{"compound": "Al2Hf2O7", "space_group": "C2/m", "method": "GGA-PBEsol", "electron effective mass [m_e]": 0.50}
{"compound": "Si2CGe", "space_group": "Cm", "system": "-2.4% strain applied along the [100] axis", "method": "GGA-PBEsol", "a-axis lattice constant [angstrom]": 18.00, "b-axis length [angstrom]": 3.458, "length of lattice vector c [angstrom]": 6.014, "ρ [g/cm^3]": 3.939, "mean nearest-neighbour distance [angstrom]": 2.009, "shortest Ge–neighbor distance in the first coordination shell [angstrom]": 2.261}
{"compound": "SrCaS2", "space_group": "P4/mmm", "method": "PET-OMat-S (machine-learned potential)", "bulk modulus B_0 [GPa]": 50}
{"compound": "MgSiNSb", "space_group": "P3m1", "system": "+1% strain applied along the [0001] axis", "method": "GGA-PBEsol", "a-axis lattice constant [angstrom]": 3.748, "length of lattice vector c [angstrom]": 6.477, "ρ [g/cm^3]": 3.966, "mean nearest-neighbour distance [angstrom]": 2.042, "shortest N–neighbor distance in the first coordination shell [angstrom]": 1.712, "longest center-to-vertex distance in the N coordination polyhedron [angstrom]": 1.712}
{"compound": "L12 Pd3Fe", "space_group": "Pm-3m", "method": "EAM (force field)", "VRH shear modulus G [GPa]": 58.64, "aggregate Young's modulus Y (VRH) [GPa]": 160.0, "elastic stiffness constant C11 [GPa]": 242.2, "elastic stiffness constant C12 [GPa]": 174.0, "elastic stiffness constant C44 [GPa]": 84.29, "Hill-averaged Poisson ratio": 0.364, "experiment": "C11 206 GPa (L12 ordered (Cu3Au type), 80 K), C44 90 GPa (L12 ordered (Cu3Au type), 80 K)"}
{"compound": "monoclinic InGaO3", "method": "GGA-PBE", "ΔE_f [eV per atom]": -1.61}
{"compound": "Rb2Pd3Se4", "space_group": "Fddd", "system": "+1% strain applied along the [010] axis", "method": "GGA-PBEsol", "average volume per atom [Å^3/atom]": 26.4}
{"compound": "MnFe2CoB2", "space_group": "Cm", "method": "SevenNet-0 (machine-learned potential)", "ΔE_f [eV per atom]": -0.35}
{"compound": "coccinite (mercuric iodide)", "system": "ε_biax = -2.4% in the (001) plane", "method": "PBE+D3(BJ)", "remark": "without LO-TO splitting", "highest Γ-point phonon frequency [1/cm]": 137, "experiment": "unstrained HgI2 (red, P42/nmc): highest zone-centre phonon 144 cm⁻¹ (single crystal, B1g mode; some weaker modes not observed, Raman)"}
{"compound": "Ta3Nb3Ge2", "space_group": "R32", "system": "-0.75% strain applied along the [0001] axis", "method": "PET-OMAD-S (machine-learned potential)", "total energy per atom referenced to zero strain [meV atom⁻¹]": 0.444, "uniaxial stress (tension positive) [GPa]": -1.149}
{"compound": "D03 Fe3Ga", "method": "r²SCAN", "magnetic moment per atom [Bohr magnetons per atom]": 1.81}
{"compound": "CdZnSn2O6", "space_group": "R3", "system": "strained +4.5% in shear between [11-20] and [0001]", "method": "GGA-PBE", "remark": "doubtful", "m_h* (harmonic average over directions) [m_e]": 2.341}